vanadium iron germanide (V$_{4}$Fe$_{5}$Ge) (P4/mmm) by MS-B86bl (remark: doubtful) -> net spin moment 0.4 μ_B/atom
cobalt boride (Co$_{2}$B) (I4/mcm) by MS-B86bl -> net spin moment 0.8 μ_B/atom; vs observed: saturation moment per atom 0.507 μB (printed per 3d atom)
C$_{4}$H$_{12}$Br$_{4}$FeP (F$\bar{4}$3m), pressure: 1 GPa by HSE06+D3 -> net spin moment 0.2 μ_B/atom
rubidium cobalt fluoride (Rb$_{2}$CoF$_{4}$) (I4/mmm), alternating spin-up and spin-down (001) planes by DFT (PBEsol) -> net spin moment 0.0 μ_B/atom
Co-Fe-Pd compound Co$_{2}$FePd (P4/nmm) by HISS -> net spin moment 1.8 μ_B/atom
Al$_{2}$InVSr$_{2}$S$_{8}$ (P$\bar{4}$2m) by MS0 -> net spin moment 0.1 μ_B/atom
Co3Ti2Si (P-3m1) by DFT-LDA -> net spin moment 0.2 μ_B/atom
iron boride (FeB) (Cmcm) by DFT-LDA -> net spin moment 0.5 μ_B/atom; vs observed: FeB (Pnma): saturation moment per atom 0.549 μB (powder, magnetometry)
PbMnWO6 (P312), spins up-up-down-down by vdW-DF2 -> net spin moment 0.0 μ_B/atom
Co-Ir-In compound CoIr$_{2}$In$_{3}$ (P$\bar{3}$m1) by HSEsol -> net spin moment 0.3 μ_B/atom
Fe-Co-Pd-Ni compound Fe$_{4}$CoPd$_{2}$Ni (P4/mmm) by DFT (PBEsol) -> net spin moment 1.7 μ_B/atom
CrAu2 (Pnma) by DFT (r2SCAN) -> net spin moment 0.0 μ_B/atom
MnAl (Pm-3m), -0.75% uniaxial strain along [111] by DFT-LDA -> net spin moment 0.9 μ_B/atom
NbMnNi2 (I4/mmm) by DFT (r2SCAN) -> net spin moment 0.7 μ_B/atom
In-Fe-Rh-Al compound InFeRh$_{4}$Al$_{2}$ (P4/mmm) by r2SCAN+rVV10 (remark: not the ground state) -> net spin moment 0.6 μ_B/atom
NbCo6Cu5 (Cmmm), on the lattice of NbCo6Al5 by HISS -> net spin moment 0.9 μ_B/atom
niobium cobalt silicide (NbCo$_{3}$Si$_{2}$) (P4/mmm) by DFT (r2SCAN) -> net spin moment 0.2 μ_B/atom
RbMgCrBr6 (P312) by SCAN -> net spin moment 0.3 μ_B/atom
infinite-layer NiLaO$_{2}$ by DFT (r2SCAN) (remark: doubtful) -> net spin moment 0.2 μ_B/atom
strontium manganese tungsten oxide (SrMnWO$_{6}$) (P312) by DD-RSH-CAM -> net spin moment 0.3 μ_B/atom
FeNi5 (P4/mmm), +3% biaxial strain in the (001) plane, other dimensions held by HSEsol -> net spin moment 1.2 μ_B/atom
Co-Cu-Sn compound CoCuSn (I4mm), pressure: 8 GPa by DFT (r2SCAN) -> net spin moment 0.3 μ_B/atom
VSnPtS6 (Cm) by N12-SX -> net spin moment 0.1 μ_B/atom
Fe-Ir-Cu compound FeIr$_{6}$Cu (P4/mmm) by BLYP -> net spin moment 0.4 μ_B/atom
Pt-Co-Ni-Al compound Pt$_{2}$Co$_{3}$Ni$_{2}$Al$_{7}$ (P2/m), +1.5% [010]/[100] shear strain by DFT (PBEsol) -> net spin moment 0.1 μ_B/atom
Fe-Ga-Sn compound Fe$_{10}$Ga$_{5}$Sn (Immm) by DFT-LDA -> net spin moment 1.1 μ_B/atom
uranium palladium antimonide (UPdSb) (P6$_{3}$/mmc) by DFT (PBEsol) -> net spin moment 0.8 μ_B/atom
Ti-Nb-Co compound Ti$_{3}$NbCo$_{4}$ (R$\bar{3}$m) by PBEsol+SOC -> net spin moment 0.1 μ_B/atom
Pt-Pd-Fe compound PtPd$_{3}$Fe$_{4}$ (I4/mmm), alternating spin-up and spin-down (100) planes by rMS-RPBEl -> net spin moment 0.0 μ_B/atom
CoSn (Pm-3m) by M06-SX -> net spin moment 0.6 μ_B/atom
TiV$_{2}$Se$_{4}$Te$_{2}$ (P$\bar{6}$m2) by rev-vdW-DF2 -> net spin moment 0.2 μ_B/atom
Mn3Si (Fm-3m), +1% biaxial strain in the (001) plane by DFT (PBEsol) (remark: doubtful) -> net spin moment 0.3 μ_B/atom